DFT results

We ran DFT-PBEsol on RhPt₃ (Pm-3m) and found that its atomic volume is 14.6 Å³/atom.
We ran PET-OMat-S (machine-learned potential) on Sn substituting for Pt in a sheet of PtTe2 (1 in 12) and found that its substitution energy is 0.56 eV.
We ran DFT-PBEsol on Ra2ScSbO6 (Fm-3m) and found that its longitudinal wave speed cL in a polycrystal is 5.724 km s⁻¹, its polycrystalline transverse sound velocity is 3.355 km s⁻¹ and its θD^el is 456.7 K.
When the (100) surface of Rh₈Co (I4/mmm) (t_film = 8.0 Å) is calculated with PBEsol+DMFT (remark: not the ground state), the largest lasting magnetic moment of any d shell in the paramagnetic regime is 1.069 μ_B, the largest instantaneous d-shell magnetic moment is 1.779 μ_B and the quasiparticle mass renormalization is 1.550.
We ran PBEsol+DMFT on tin incorporated on the platinum sublattice (Sn_Pt) in Ca₂PtNiN (P4/mmm) (1 out of 6) and found that its largest lasting magnetic moment of any d shell in the paramagnetic regime is 0.164 μ_B and its largest instantaneous d-shell magnetic moment is 0.997 μ_B.
We ran r²SCAN+D3(BJ) on the (110) surface of Zn3Al (P4/mmm) (7.8 Å film) and found that its electronic DOS in a window of about ±0.2 eV centered on the Fermi energy is 0.378 states/eV per atom.
We ran HSEsol on a neutral platinum antisite on the boron site (Pt_B) in ordered Sr₀.₅Ca₀.₅Pt₄B (P-31m) (36-atom host supercell) and found that its electronic DOS in a window of about ±0.4 eV centered on the Fermi energy is 0.382 states/eV per atom.
We ran DFT-HSE06 on the (100) surface of Ag₃Zn₄Al₄ (P-1) (t_film = 4.7 Å) and found that its work function Φ is 4.25 eV.
We ran EAM (force field) on Ti₂Cu₃ (I4/mmm) and found that its atomic volume is 14.2 Å³/atom. In experiments on it, the volume is 13.77 Å³/atom (diffraction).
We ran DFT-HSE06 on the (100) surface of AgZn₂GaO₄ (I-42m) (t_film = 7.2 Å) and found that its γ_surf is 1.19 J/m2.
When FeCoNi₂ (P-3m1) is calculated with SevenNet-0 (machine-learned potential), the E_f is 0.00 eV atom⁻¹.
When a neutral aluminum antisite on the gold site (Al_Au) (12-fold site) in Au₃Al₂ (R-3m) (Au-rich case, periodic cell with 35 atoms) is calculated with DFT-r2SCAN, the defect formation energy is 0.70 eV.